Computed values

monoclinic CrMnAsF (P2/m) was studied in r2SCAN+rVV10, where its mean atomic volume equals 14.6 Å³/atom.
Within r2SCAN+D4, orthorhombic TeO₂ (Pnma) is found to have a mean atomic volume of 14.4 Å³/atom. Experiment gives TeO2 (P41212) a volume of 14.70 Å³/atom (diffraction).
cubic MnSb₃ (Im3̄) was studied in r2SCAN meta-GGA, where its mean atomic volume equals 27.9 Å³/atom.
orthorhombic Fe₃O₄ (Cmcm) was studied in r2SCAN+U, where its mean atomic volume equals 9.9 Å³/atom. Experimentally, Fe3O4 (Fd-3m) has a volume of 10.57 Å³/atom (diffraction).
Ni2HfO4 (Cmmm) was studied in r2SCAN+U, where its mean atomic volume equals 11.3 Å³/atom.
Y5N4 (C2/m) was studied in r2SCAN meta-GGA, where its mean atomic volume equals 16.6 Å³/atom.
Within r2SCAN+rVV10, BiCuP2Se6 (R-3) is found to have a mean atomic volume of 25.2 Å³/atom. Experimentally, it has a volume of 24.65 Å³/atom (293 K, diffraction).
Within r2SCAN meta-GGA, tetragonal CaFeIn (I4/mmm) is found to have a mean atomic volume of 23.2 Å³/atom.